DFT results

## NiCdIn₈ (C222)
SevenNet-l3i5 (machine-learned potential) results
heat of formation: -0.06 eV per atom

## Al₃V₃P₈ (R3)
PET-OMat-S (machine-learned potential) results
heat of formation: -0.13 eV per atom

## TaTiC₂ (P4/mmm)
DFT-PBE results
heat of formation: -0.84 eV per atom

## MnAs₄ (P1̄)
PET-OMat-S (machine-learned potential) results
heat of formation: -0.09 eV per atom

## GdTl9Se2Te4 (I4/m)
PBE+U results
heat of formation: -0.68 eV per atom

## NbZr₂O₆ (P3̄m1)
DFT-PBEsol results
heat of formation: -3.10 eV per atom

## Si₃CO₈ (C2)
DFT-PBE results
remark: doubtful: it includes the strain energy of another functional's geometry
heat of formation: -2.28 eV per atom

## SrTiO₃ (P4mm)
DFT-PBEsol results
heat of formation: -3.28 eV per atom
experiment: SrTiO3 (Pm-3m): formation enthalpy = -1671 kJ/mol, or -3.463 eV/atom (298 K, Kubaschewski's thermochemical tables)

## Hf₂ZrTiSi₄ (Pm)
DFT-r2SCAN results
remark: doubtful: it includes the strain energy of another functional's geometry
heat of formation: -0.86 eV per atom

## SnTi₂O₆ (C2)
DFT (LDA) results
remark: doubtful: it includes the strain energy of another functional's geometry
heat of formation: -2.68 eV per atom

## Li₂NiIn (F4̄3m)
PW91 results
heat of formation: -0.18 eV per atom

## Ge₄TeSe₃ (R3m)
DFT (LDA) results
heat of formation: -0.16 eV per atom

## LiNiZrO₄ (Pmc2₁)
PBE+U results
heat of formation: -2.42 eV per atom

## Sc₂Ga₂As₃N (I4/mmm)
MACE-MPA-0 (machine-learned potential) results
heat of formation: -0.62 eV per atom

## ZrTiGe₂ (Pmma)
DFT-PBE results
heat of formation: -0.52 eV per atom

## VB (Fm3̄m)
DFT-PBEsol results
heat of formation: -0.45 eV per atom
experiment: VB (Cmcm): formation enthalpy = -138.49 kJ/mol (298 K)